Simulation summary

| Crystal | Symmetry | System | Theory | Remark | Result | expt. |
|---|---|---|---|---|---|---|
| CdI2-type PtSe₂ | - | - | LDA+SOC | - | density of states within about 0.2 eV of the Fermi energy 0.261 states/eV per atom | - |
| (001)-oriented Ni surface | - | 8.8 Å thick film | vdW-DF-cx | - | density of states within about 0.2 eV of the Fermi energy 1.777 states/eV per atom; spin polarization around the Fermi energy -79.99 %; maximum local spin moment 0.728 μB | - |
| NaBi intermetallic | - | (110) surface slab, thickness ≈ 7 Å, indexed as {100} in the underlying cubic cell, Pb substituted for the outermost Na | PBE | doubtful | density of states within about 0.2 eV of the Fermi energy 0.557 states/eV per atom | - |
| (11-20)-oriented Cd₃SSe₂ surface | No. 164 | 5.9 Å thick film | RPBE | - | density of states within about 0.2 eV of the Fermi energy 0.315 states/eV per atom | - |
| ordered NiGe₀.₅Si₀.₅ | No. 4 | - | r2SCAN+rVV10 | - | density of states within about 0.2 eV of the Fermi energy 0.367 states/eV per atom | - |
| FePtNi2 | Pmmm | - | LDA (VWN) | - | density of states within about 0.2 eV of the Fermi energy 1.142 states/eV per atom; Fermi velocity averaged over the Fermi surface 2.559 10⁵ m/s; spin polarization around the Fermi energy -48.77 %; maximum local spin moment 2.757 μB | - |
| ScNbS2Se2 | C2/m | - | LDA | - | density of states within about 0.2 eV of the Fermi energy 0.233 states/eV per atom | - |
| rock-salt HfN | No. 225 | - | WC+SOC | - | density of states within about 0.2 eV of the Fermi energy 0.306 states/eV per atom; Fermi velocity averaged over the Fermi surface 10.61 10⁵ m/s | - |
| Sc2AlAs3 | Immm | (001) surface, 11.5 Å film | LDA | doubtful | density of states within about 0.2 eV of the Fermi energy 0.106 states/eV per atom | - |
| Sc2Ni2Sn | P4/mbm | (100) surface, 10.7 Å film | LDA (VWN) | - | density of states within about 0.2 eV of the Fermi energy 0.594 states/eV per atom | - |
| (101)-oriented CuAl2-type CrSb₂ surface | - | 10.8 Å thick film | PBE | - | density of states within about 0.2 eV of the Fermi energy 0.768 states/eV per atom; spin polarization around the Fermi energy 7.39 %; maximum local spin moment 2.875 μB | - |
| Zr₂Rh intermetallic | No. 140 | (101) surface, 10.5 Å thick film | PBEsol | - | density of states within about 0.2 eV of the Fermi energy 1.257 states/eV per atom | - |
| alpha-TiBr₃ | - | - | PBE+D3(BJ) | - | density of states within about 0.2 eV of the Fermi energy 0.717 states/eV per atom; spin polarization around the Fermi energy 99.99 %; maximum local spin moment 0.852 μB | - |
| VMoPt₄ intermetallic | No. 12 | (100) surface, 8.4 Å thick film | PBE | - | density of states within about 0.2 eV of the Fermi energy 1.171 states/eV per atom | - |
| CaMnBi2 | P4/nmm | - | r²SCAN | not the ground state | density of states within about 0.2 eV of the Fermi energy 0.524 states/eV per atom; spin polarization around the Fermi energy -23.46 %; maximum local spin moment 4.147 μB | ordered moment 3.68 μB (single crystal, for Mn, 50 K, single-crystal neutron diffraction) |
| InBi intermetallic | No. 129 | (100) surface, 12.2 Å thick film | PBEsol | doubtful | density of states within about 0.2 eV of the Fermi energy 0.537 states/eV per atom | - |
| (0001)-oriented A-Ce₂O₃ surface | - | 17.8 Å thick film | PBEsol | - | density of states within about 0.2 eV of the Fermi energy 1.808 states/eV per atom; spin polarization around the Fermi energy 95.93 %; maximum local spin moment 0.913 μB | - |
| CoNiAl2 | P21 | (001) surface, 13.7 Å film | PBEsol | - | density of states within about 0.2 eV of the Fermi energy 0.686 states/eV per atom | - |
| (001)-oriented Zr₃CN₂ surface | No. 71 | 9.9 Å thick film | PBEsol | - | density of states within about 0.2 eV of the Fermi energy 0.435 states/eV per atom | - |
| (110)-oriented β-PbLi surface | - | 7.4 Å thick film | PBEsol | - | density of states within about 0.2 eV of the Fermi energy 0.343 states/eV per atom | - |
| Hf₂TaC₃ (hafnium tantalum carbide) | No. 71 | - | rev-vdW-DF2 | - | density of states within about 0.2 eV of the Fermi energy 0.222 states/eV per atom | - |
| B2 NiMn | Pm-3m | (110) surface, 6.1 Å film | revPBE | - | density of states within about 0.2 eV of the Fermi energy 0.715 states/eV per atom; spin polarization around the Fermi energy -21.79 %; maximum local spin moment 3.880 μB | - |
| PtPdSi₂ (platinum palladium silicide) | No. 31 | (010) surface, 16.6 Å thick film | PBEsol | - | density of states within about 0.2 eV of the Fermi energy 0.364 states/eV per atom | - |
| fluorite-type CoSi2 | Fm-3m | - | PBE | - | density of states within about 0.2 eV of the Fermi energy 0.344 states/eV per atom; Fermi velocity averaged over the Fermi surface 7.417 10⁵ m/s | - |